compound & space group & case & lab value & functional & remark & result \\
\hline
InAl2BSb4 & Amm2, #38 & - & - & LDA & - & N(E) within ~0.2 eV of EF 0.055 states/eV per atom \\
RhAl3S6 & R-3, #148 & - & - & LDA & - & compression modulus 86 GPa \\
β-W-type Nb3In & - & pressurized to 12 GPa & Nb3In (Pm-3n) at ambient pressure: volume 18.64 Å³/atom (diffraction) & optB88-vdW & - & mean atomic volume 17.7 Å^3/atom \\
MoVSi & P4/nmm, #129 & - & - & PBEsol & without LO-TO splitting & highest phonon wavenumber at q = 0 (without LO–TO splitting) 419 cm⁻¹ \\
Sc2RuCo & P4/mmm, #123 & - & - & HSE06 & - & compression modulus 141 GPa \\
Cd3Al3Bi3SeS2 & Cm, #8 & - & - & r²SCAN & - & average distance from the Al site to its first coordination shell 2.519 Å \\
Mo3IrRuAl3 & P3m1, #156 & - & - & BLYP & - & N(E) within ~0.2 eV of EF 0.456 states/eV per atom \\
In2Ga2AsP2Sb & P2, #3 & -1% (100) biaxial strain & - & PBEsol & without LO-TO splitting & highest phonon wavenumber at q = 0 (without LO–TO splitting) 315 cm⁻¹ \\
In4AlAs4Sb & R3m & +1.5% shear strain between [1-100] and [11-20] & - & PET-MAD-S 1.6+D3(BJ) (machine-learned potential) & - & frequency of the lowest Γ-point optical mode (negative values denote imaginary frequencies) 29.71 cm⁻¹ \\
A15 Nb & - & - & - & PBEsol & - & N(E) within ~0.2 eV of EF 1.427 states/eV per atom \\
tetradymite-type Bi2Te2Se & R-3m, #166 & uniaxially strained by +3% along [1-100], zero transverse strain & - & GFN1-xTB (tight binding) & - & total energy per atom referenced to zero strain 6.396 meV atom⁻¹; uniaxial normal stress (compression negative) 2.260 GPa \\
MoRu4Al3 & P4/mmm & - & - & PET-OMat-S (machine-learned potential) & without LO-TO splitting & highest phonon wavenumber at q = 0 (without LO–TO splitting) 368 cm⁻¹ \\
RuPtAl2 & P4/mmm, #123 & - & - & WC & - & N(E) within ~0.2 eV of EF 0.164 states/eV per atom; avg. Fermi velocity vF 7.930 10⁵ m/s \\
ZnCd4S3Te2 & P1 & - & - & PBEsol & - & compression modulus 54 GPa \\
Sc2CuAl3 & P-6m2 & - & - & HSE06 & - & N(E) within ~0.2 eV of EF 0.418 states/eV per atom \\
coesite (SiO2) & C2/c, #15 & +1.2% (100) biaxial strain & unstrained SiO2 (P42/mnm): optical gap 8.75 eV (single crystal, 290 K, optical absorption threshold) & DD-r2SCANH & - & calculated smallest direct gap 10.29 eV \\